Crystal & Space group & System & measured & Theory & Volume [Å³/atom] \\
\hline
tetragonal IrLaGe$_3$ & I4mm & - & - & MACE-MPA-0 (machine-learned potential) & 20.3 \\
monoclinic Al$_2$PAs & Cm & - & - & PBE & 22.1 \\
RhPt & R-3m & - & - & RPBE & 15.2 \\
orthorhombic SnTiS$_4$ & Cmmm & - & - & PBE & 22.3 \\
cubic BN & F-43m & -2.4% biaxial strain in the (001) plane & unstrained BN (F-43m): volume 5.91 Å³/atom (diffraction) & PBE & 5.7 \\
ZrSe2 & Pca21 & - & - & rVV10 & 24.0 \\
wurtzite GaN & P6$_3$mc & +0.5% biaxial strain in the (0001) plane & unstrained GaN (P63mc): volume 11.52 Å³/atom (diffraction) & rSCAN & 11.8 \\
orthorhombic Co$_3$La$_2$ & Cmce & -1% biaxial strain in the (001) plane & unstrained Co3La2 (Cmce): volume 19.59 Å³/atom (diffraction) & MACE-MPA-0 (machine-learned potential) & 19.1 \\
cubic InSc$_3$N$_4$ & Pm-3m & - & - & PET-MAD-S 1.6 (machine-learned potential) & 11.7 \\
C40 TaSi2 & P6422 & - & volume 14.47 Å³/atom (diffraction) & SCAN & 14.3 \\
rhombohedral InCdScO$_4$ & R3m & - & - & SevenNet-0 (machine-learned potential) & 14.2 \\
tetragonal SiS2 & I-42d & - & volume 21.34 Å³/atom (diffraction) & PBE+D3(BJ) & 21.2 \\
Ti3TaO8 & P2/m & - & - & MACE-MPA-0 (machine-learned potential) & 11.1 \\
KYHf2O6 & P4/mmm & - & - & PBE & 13.7 \\
monoclinic AlGa$_3$O$_6$ & Cm & +1.6% biaxial strain in the (001) plane & - & PBEsol & 10.6 \\
rhombohedral CuNi$_2$Co & R3m & - & - & PBE & 11.1 \\
tetragonal AlGa$_2$As$_3$ & P-4m2 & +3% biaxial strain in the (110) plane & - & GFN1-xTB (tight binding) & 23.8 \\
PdPtNi2 & P4mm & - & - & PBE & 13.3 \\
MgZn2O3 & Cc & -1.5% uniaxial strain along [001] & - & MACE-MPA-0 (machine-learned potential) & 12.2 \\
rhombohedral AuSbAsI & R3m & - & - & PBEsol & 26.2 \\
hcp Ru & - & - & volume 13.55 Å³/atom (diffraction) & LDA & 13.0 \\
wurtzite InSb & - & +3.6% uniaxial strain along [11-20] & unstrained InSb (F-43m): volume 34.12 Å³/atom (diffraction) & PET-OMat-S (machine-learned potential) & 37.1 \\
ilmenite SnZnO$_3$ & - & - & - & rigid-ion Morse (force field) & 11.2 \\
rhombohedral DyLiPCl & R3m & - & - & PBE+D3(BJ) & 21.2 \\